DFT results

HSEsol run on Sc2O2S (P6_3/mmc), +1.5% [1-100] uniaxial strain, lateral dimensions fixed finished: theoretical minimum direct band gap = 3.658 eV
PBE+D3 run on MgSO4 (Cmcm), +1.8% shear strain between [010] and [100] finished: theoretical minimum direct band gap = 5.601 eV
HSE06@PBE run on beta-Zn2P2O7 (C2/m), at 3 GPa finished: theoretical minimum direct band gap = 6.727 eV
GW (G0W0 from PBEsol) run on wurtzite GaP, -0.75% biaxial strain parallel to (0001) finished: theoretical minimum direct band gap = 2.136 eV [observed: GaP (wurtzite, P63mc): band gap 2.13 eV (nanostructure, 4 K)]
DFT-PBE run on Pb2SnTiO6 (R3m) finished: theoretical minimum direct band gap = 2.562 eV
DFT-PBEsol run on YH2F (P4/mmm) finished: theoretical minimum direct band gap = 2.358 eV
DFT-PBE run on Ca2HgB2O6 (R-3m) finished: theoretical minimum direct band gap = 1.000 eV
HSE06+D3(BJ) run on Cs6OBr4 (R-3c) finished: theoretical minimum direct band gap = 2.898 eV
PBE0@PBE run on SnSSe (C2/m), -1% uniaxial strain parallel to [010] finished: theoretical minimum direct band gap = 2.420 eV
HSE06@PBE run on NaBeSb (P6_3/mmc), -2.4% biaxial strain parallel to (0001) finished: theoretical minimum direct band gap = 2.012 eV
PBEsol+SOC run on InAlAsSb (Pmm2) (remark: doubtful: the gap is so narrow that the bands may be crossed or inverted) finished: theoretical minimum direct band gap = 0.066 eV
WC run on MgGeO3 (C2/m), +1.5% uniaxial strain along [100] finished: theoretical minimum direct band gap = 2.659 eV [observed: unstrained MgGeO3 (Pbca): optical gap 5.68 eV (polycrystal, 295 K, diffuse reflectance)]
DFT-r2SCAN run on Cd3ZnS2Se2 (Cm) finished: theoretical minimum direct band gap = 1.409 eV
GW (G0W0 from PBE) run on wurtzite MgSe (P6_3mc) finished: theoretical minimum direct band gap = 4.142 eV [observed: MgSe (zinc blende, F-43m): band gap 4.05 eV (300 K)]
HSE06@PBE run on HfZrO4 (P-4m2), +2.4% equibiaxial strain in (100), other strain components zero finished: theoretical minimum direct band gap = 6.266 eV
HSE06@PBE run on InGaPAs (Pm), -1.5% biaxial strain in the (100) plane finished: theoretical minimum direct band gap = 1.094 eV